{"formula": "InAl₂N₃", "sg": "Cm", "xc": "PBE0@PBE", "computed direct gap E_g,dir [eV]": 3.558}
{"formula": "CdZn9", "sg": "Amm2", "case": "at 10 GPa", "xc": "SCAN", "density of states within about 0.2 eV of the Fermi energy [states/eV per atom]": 0.191}
{"formula": "Zn3SSe2", "sg": "P3m1", "case": "+1% uniaxial strain along [1-100], other dimensions held", "xc": "GLLB-SC", "hole effective mass (harmonic mean over directions) [m0]": 0.317}
{"formula": "Mo6PbS8", "sg": "R-3", "case": "+1.2% biaxial strain in the (0001) plane", "xc": "DFT-PBEsol", "strain along the (0001) plane normal [%]": -0.565}
{"formula": "Ni₂Cu₂In₃Sn", "sg": "Pmm2", "xc": "DFT-r2SCAN", "heat of formation [eV/atom]": -0.01}
{"formula": "SnMoS₄", "sg": "P6̄m2", "case": "+1.2% (0001) biaxial strain", "xc": "vdW-DF-C09", "cell volume per atom [Å³ per atom]": 19.9}
{"formula": "Hf2Ni2Al", "sg": "P4/mbm", "case": "+0.8% biaxial strain in the (001) plane", "xc": "PET-MAD-S 1.6 (machine-learned potential)", "E_strain [meV/atom]": 1.366, "average in-plane normal stress (+ tensile, − compressive) [GPa]": 1.710}
{"formula": "Cu4ICl3", "sg": "P-43m", "case": "-2% biaxial strain in the (111) plane", "xc": "DFT-PBEsol", "CBM effective mass [m0]": 0.19}
{"formula": "FePd", "sg": "R3̄m", "xc": "DFT-PBE", "net magnetic moment μ [μB per atom]": 1.61, "measured": "FePd (alloy, Fm-3m): saturation moment per atom = 1.685 μB (magnetic induction)"}
{"formula": "LaMnGa₂", "sg": "P4/mmm", "case": "-1.2% (001) biaxial strain", "xc": "DFT-PBEsol", "cell volume per atom [Å³ per atom]": 18.6}
{"formula": "Pb₂ZnSSe₂", "sg": "Cm", "xc": "DFT-PBE", "heat of formation [eV/atom]": -0.52}
{"formula": "W2MoGeSi5", "sg": "Cm", "xc": "SevenNet-0 (machine-learned potential)", "remark": "without LO-TO splitting", "top zone-centre optical mode [cm⁻¹]": 344}
{"formula": "A15 Ti₃Ir", "xc": "LAK", "computed E_g [eV]": 0.00, "measured": "band gap = 0 eV (a metal, no gap)"}
{"formula": "MgO", "case": "-1.6% uniaxial deformation along [111]", "xc": "GW (G₀W₀@PBE)", "computed direct gap E_g,dir [eV]": 7.671, "measured": "unstrained MgO (Fm-3m): band gap = 7.77 eV (reflectance)"}
{"formula": "GaAl₂As₃", "sg": "P3m1", "xc": "DFT-PBE", "CBM effective mass [m0]": 0.08}
{"formula": "Bi₂Te₃", "sg": "R3̄m", "xc": "B3LYP", "computed E_g [eV]": 0.91, "measured": "band gap = 0.15 eV (tellurobismuthite)"}
{"formula": "InBSb₂", "sg": "R3m", "xc": "MACE-MPA-0 (machine-learned potential)", "frequency of the lowest Γ-point optical mode (negative values denote imaginary frequencies) [cm⁻¹]": 52.99}
{"formula": "Sc2AlN3", "sg": "Immm", "xc": "PET-OMat-S (machine-learned potential)", "frequency of the lowest Γ-point optical mode (negative values denote imaginary frequencies) [cm⁻¹]": 24.56}
{"formula": "Ni₄ZnPb", "sg": "P6̄m2", "xc": "PET-OMat-S (machine-learned potential)", "bulk modulus [GPa]": 137}
{"formula": "LaSbN2I2", "sg": "Pmm2", "case": "at 2 GPa", "xc": "PBE+D3(BJ)", "remark": "doubtful", "density of states within about 0.2 eV of the Fermi energy [states/eV per atom]": 0.246}
{"formula": "double perovskite ScBa₂TaO₆", "case": "P4/mmm ordering, 100% unlike pairs", "xc": "DFT-HSE06", "remark": "doubtful: it includes the strain energy of another functional's geometry", "energy relative to the ordered Pmm2 structure [meV/atom]": -65.00}
{"formula": "MgCdGa4O8", "sg": "F-43m", "xc": "DFT-PBEsol", "remark": "without LO-TO splitting", "top zone-centre optical mode [cm⁻¹]": 731}
{"formula": "LuIn₂Ge", "sg": "P4/mmm", "xc": "PET-MAD-S 1.6 (machine-learned potential)", "remark": "without LO-TO splitting", "top zone-centre optical mode [cm⁻¹]": 155}
{"formula": "RuNiCuAl3", "sg": "P3m1", "xc": "DFT-PBEsol", "ρ [g cm⁻³]": 6.662, "average nearest-neighbour interatomic distance [Å]": 2.509, "a-axis lattice constant [Å]": 4.132, "lattice constant c [Å]": 5.128, "average of the 14 shortest interatomic distances from the Ru site [Å]": 2.696}
{"formula": "WSi₂", "sg": "Fddd", "xc": "DFT-PBE", "density of states within about 0.4 eV of the Fermi energy [states/eV per atom]": 0.323, "ΔE relative to P6422 [meV/atom]": 306.0}
{"formula": "WMo₃N₄", "sg": "P3̄m1", "case": "-0.75% uniaxial deformation along [0001]", "xc": "DFT-r2SCAN", "density of states within about 0.2 eV of the Fermi energy [states/eV per atom]": 0.341, "E_strain [meV/atom]": 1.218, "uniaxial stress (tension positive) [GPa]": -5.096}
{"formula": "ScAlN₂", "sg": "C2/m", "case": "shear strain of +1.5% between the [010] and [100] directions", "xc": "DFT-PBEsol", "average nearest-neighbour interatomic distance [Å]": 2.085, "distance from aluminum to the closest atom in its first coordination shell [Å]": 2.038, "longest Al bond length in the first coordination shell [Å]": 2.178}
{"formula": "double perovskite Ba₂YNbO₆", "case": "+1.5% (001) biaxial strain", "xc": "DFT-r2SCAN", "E_strain [meV/atom]": 6.223, "average in-plane normal stress (+ tensile, − compressive) [GPa]": 4.563}
{"formula": "AuBr", "sg": "P4₂/ncm", "case": "-0.8% (001) biaxial strain", "xc": "rev-vdW-DF2", "cell volume per atom [Å³ per atom]": 27.6, "measured": "unstrained AuBr (P42/ncm): volume = 28.02 Å³/atom (diffraction)"}
{"formula": "ScB₂N₃", "sg": "P6₃/mmc", "xc": "rev-vdW-DF2", "heat of formation [eV/atom]": 0.24}
{"formula": "SiGe", "sg": "R3̄m", "xc": "DFT-PBE", "remark": "without LO-TO splitting", "top zone-centre optical mode [cm⁻¹]": 467, "measured": "Si0.5Ge0.5 (diamond-type random alloy, Fd-3m): highest zone-centre phonon = 490 cm⁻¹ (film, 300 K, Raman scattering)"}
{"formula": "2H-CuAlO₂", "xc": "r2SCANh", "computed direct gap E_g,dir [eV]": 3.773}